DFT results

Formula	Symmetry	Theory	Remark	Volume per atom [Å³/atom]	experimental value
NaMnSi2O6 pyroxene	-	r2SCAN+rVV10	-	10.5	volume = 10.60 Å³/atom (diffraction)
W3Co2Al3	P-62m	r2SCAN	-	14.3	-
Ti2MoNi	P4/mmm	r2SCAN	-	14.6	-
VNi4Al	C2/m	r2SCAN	-	11.2	-
tetragonal Ti8Co5Ir3	I4/mmm, #139	PBEsol	-	13.6	-
ScRhAs	Pnma	PET-MAD-S 1.6 (machine-learned potential)	-	16.2	-
orthorhombic TiRuTaVO8	Imm2, #44	MACE-MPA-0 (machine-learned potential)	-	11.2	-
orthorhombic MoW2Pt6Cu3	Cmmm, #65	PET-OMat-S (machine-learned potential)	-	14.7	-
UB2O6	C2	rVV10	-	12.9	volume = 12.88 Å³/atom (296 K, diffraction)
monoclinic Mo2S3Te	C2/m, #12	SevenNet-l3i5+D3(BJ) (machine-learned potential)	-	19.1	-
monoclinic Ir4Co8NiPt	C2, #5	PBEsol	doubtful: it relaxed to a cell whose proportions differ from the given one's by over 8%	11.8	-
orthorhombic LaY4P5	Immm, #71	r2SCAN+SOC	-	24.0	-
monoclinic In2Ga2As3Sb	Cm, #8	PBEsol	-	26.9	-
monoclinic OsRh4	C2/m, #12	r2SCAN	-	13.8	-
tetragonal LaRuFeSi2	I-4m2, #119	PBEsol	-	16.6	-
tetragonal Pd4CuNiIn6	I4/mmm, #139	PBEsol	-	16.6	-
rhombohedral Ta2AlC	R3m, #160	r2SCAN	-	14.3	-
triclinic Sn5PbO8	P-1, #2	r2SCAN+rVV10	-	16.7	-
ZnAlAsS	Cm	LDA	-	20.4	-
triclinic copper(II) tantalate (CuTa2O6)	P-1, #2	MACE-MPA-0 (machine-learned potential)	not the ground state	12.9	-
rhombohedral Pb3SnS4	R-3m, #166	PET-MAD-S 1.6 (machine-learned potential)	-	26.3	-
tetragonal PtSe	P42/m, #84	r2SCAN	-	19.9	-
triclinic SrCaMg	P-1, #2	PET-OMat-S (machine-learned potential)	-	40.4	-
tetragonal Cd2TeSe	P-4m2, #115	SevenNet-0 (machine-learned potential)	-	33.1	-